DFT results

Zr₄LiAlC₂ (space group P6̄m2) was studied in PET-OMat-S (machine-learned potential), where its formation energy per atom equals -0.53 eV per atom.
Within r²SCAN+SOC, a 2D form of ordered HfS₁.₅Se₀.₅ (remark: doubtful: it includes the strain energy of another functional's geometry) is found to have a formation energy per atom of -1.74 eV per atom.
Within SevenNet-0 (machine-learned potential), BeZnS₂ (space group I4̄2d) is found to have a formation energy per atom of -0.94 eV per atom.
Within DFT (LDA), Cs2Pb2I3Br3 (space group Pmm2) (remark: doubtful: it includes the strain energy of another functional's geometry) is found to have a formation energy per atom of -1.39 eV per atom.
Within DFT-PBEsol, Na₂Br₃ (space group R3̄c) is found to have a formation energy per atom of -1.17 eV per atom.
CdZn3O4 (space group Cm) was studied in DFT-PBEsol (remark: doubtful: it includes the strain energy of another functional's geometry), where its formation energy per atom equals -1.31 eV per atom.
Within MACE-MPA-0 (machine-learned potential), Pb₂SnTiO₆ (space group P4/mmm) is found to have a formation energy per atom of -1.96 eV per atom.
Within PBE+U, RbMnNiF6 (space group Imma) is found to have a formation energy per atom of -2.74 eV per atom.
SiTeO4 (space group Cmmm) was studied in rSCAN (remark: doubtful: it includes the strain energy of another functional's geometry), where its formation energy per atom equals -1.62 eV per atom.
Within WC, La₂FeAlO₆ (space group P4/mmm) (remark: doubtful: it includes the strain energy of another functional's geometry) is found to have a formation energy per atom of -2.85 eV per atom.
Al₃B₃N₄Sb₂ (space group Amm2) was studied in r²SCAN+D3(BJ) (remark: doubtful: it includes the strain energy of another functional's geometry), where its formation energy per atom equals -0.19 eV per atom.
B2 LaHg was studied in PBEsol+D3(BJ), where its formation energy per atom equals -0.55 eV per atom.
W₇Co (space group Im3̄m) was studied in DFT-PBE, where its formation energy per atom equals 0.11 eV per atom.
Within DFT-PBEsol, a 2D form of WReO₆ (remark: doubtful: it includes the strain energy of another functional's geometry) is found to have a formation energy per atom of -1.81 eV per atom.
When AuSn (hexagonal, P63/mmc) is measured, the formation enthalpy is -30.5 kJ/mol (298 K). AuSn (space group P3m1) was studied in DFT-PBE, where its formation energy per atom equals -0.02 eV per atom.
In the lab, HfSiO4 (I41/amd) shows a formation enthalpy of -2050 kJ/mol (powder, 298 K, drop solution calorimetry). HfSiO₄ (space group P2) was studied in DFT-PBE (remark: doubtful: it includes the strain energy of another functional's geometry), where its formation energy per atom equals -2.93 eV per atom.
Within DFT-r2SCAN, HfZrO4 (space group P-4m2) (remark: doubtful: it includes the strain energy of another functional's geometry) is found to have a formation energy per atom of -3.83 eV per atom.
Within MACE-MPA-0 (machine-learned potential), ordered Hf₀.₅Ti₀.₅Si₂ (space group P2/c) is found to have a formation energy per atom of -0.49 eV per atom.
In experiments on ZrH2 (I4/mmm), the formation enthalpy is -169 kJ/mol (single crystal, 298 K). ZrH₂ (space group I4₁/amd) was studied in DFT-PBE, where its formation energy per atom equals -0.20 eV per atom.
Within PET-OMat-S (machine-learned potential), Rb₃VSe₄ (space group I4̄2m) is found to have a formation energy per atom of -0.97 eV per atom.
PtCuAl₂ (space group P3̄m1) was studied in DFT-PBEsol, where its formation energy per atom equals -0.46 eV per atom.
Within PET-OMAD-S (machine-learned potential), PbZn₂SeTe₂ (space group Imm2) is found to have a formation energy per atom of -0.33 eV per atom.
Within revTPSS, ordered NiGe₀.₅Si₀.₅ (space group P2₁/m) (remark: doubtful: it includes the strain energy of another functional's geometry) is found to have a formation energy per atom of -0.47 eV per atom.
Within PET-OMat-S (machine-learned potential), Pb₂Sn₂S₃Te (space group Pmmm) is found to have a formation energy per atom of -0.40 eV per atom.